First-principles data

β-molybdenum diboride in R-3m | PET-MAD-S 1.6 (machine-learned potential) | lowest optical phonon frequency at Γ (imaginary shown as negative) 182.4 cm⁻¹
SrCdS2O8 in P-3m1 | r²SCAN | lowest optical phonon frequency at Γ (imaginary shown as negative) -62.89 cm⁻¹
RbRaF6 in Pm-3, -2% uniaxial strain along [001] | PET-MAD-S 1.6 (machine-learned potential) | lowest optical phonon frequency at Γ (imaginary shown as negative) 98.29 cm⁻¹
YIn2GaN4 in Pm | GGA-PBEsol | lowest optical phonon frequency at Γ (imaginary shown as negative) 82.19 cm⁻¹
CsLuSeTe in R3m | GGA-PBEsol | lowest optical phonon frequency at Γ (imaginary shown as negative) 50.29 cm⁻¹ | mean κ_lat (T = 300 K) 1.752 W/m·K | basal-plane (⊥ c) lattice thermal conductivity at room temperature 2.074 W/m·K | c-axis component of the lattice thermal conductivity tensor at room temperature 1.107 W/m·K | orientation-averaged phonon thermal conductivity at room temperature for isotopically pure material 1.762 W/m·K
TiRh7 in Fm-3m, ε_biax = +1% in the (001) plane | HSE | lowest optical phonon frequency at Γ (imaginary shown as negative) 119.1 cm⁻¹
CuGaSn2O6 in R3 | SevenNet-l3i5 (machine-learned potential) | lowest optical phonon frequency at Γ (imaginary shown as negative) 81.63 cm⁻¹
ordered Hf0.2Zr0.8 in Immm, ε_biax = +1% in the (010) plane | GGA-PBEsol | lowest optical phonon frequency at Γ (imaginary shown as negative) 75.51 cm⁻¹
Zn2Sn2SSe2Te in Pmm2 | r²SCAN | lowest optical phonon frequency at Γ (imaginary shown as negative) -116.2 cm⁻¹
LiAg2Si in Fm-3m, with the lattice vectors of LiCu2Si | AM05 | lowest optical phonon frequency at Γ (imaginary shown as negative) 187.5 cm⁻¹
magnesium tantalate (MgTa2O6) in C2/m | r²SCAN | lowest optical phonon frequency at Γ (imaginary shown as negative) -105.3 cm⁻¹ | average high-frequency dielectric constant 3.855 | polarization-averaged long-wavelength refractive index 1.964; vs expt.: MgTa2O6 (P42/mnm): refractive index = 2.07 (in the basal plane, direct focusing in a polarizing microscope)
YScIn in P4/nmm | PET-OMAD-S (machine-learned potential) | lowest optical phonon frequency at Γ (imaginary shown as negative) 72.83 cm⁻¹
BaNi3Ga2 in P6/mmm | r²SCAN | lowest optical phonon frequency at Γ (imaginary shown as negative) 22.81 cm⁻¹ | phonon contribution to the basal-plane electrical resistivity at room temperature 48.46 μΩ cm | phonon contribution to the c-axis resistivity at room temperature 9.728 μΩ cm | electron-phonon interaction constant lambda 0.268 | electron mean free path λ (300 K) 9.155 nm
CaAlSbO in P63mc | PET-MAD-S 1.6+D3(BJ) (machine-learned potential) | lowest optical phonon frequency at Γ (imaginary shown as negative) 64.08 cm⁻¹ | mean κ_lat (T = 300 K) 4.739 W/m·K | basal-plane (⊥ c) lattice thermal conductivity at room temperature 4.845 W/m·K | c-axis component of the lattice thermal conductivity tensor at room temperature 4.528 W/m·K | orientation-averaged phonon thermal conductivity at room temperature for isotopically pure material 4.759 W/m·K
NaScO2 in I-42d | HISS | lowest optical phonon frequency at Γ (imaginary shown as negative) 179.1 cm⁻¹
CuCd2InSe4 in Cm, ε_biax = +1% in the (010) plane | GGA-PBEsol | lowest optical phonon frequency at Γ (imaginary shown as negative) 36.45 cm⁻¹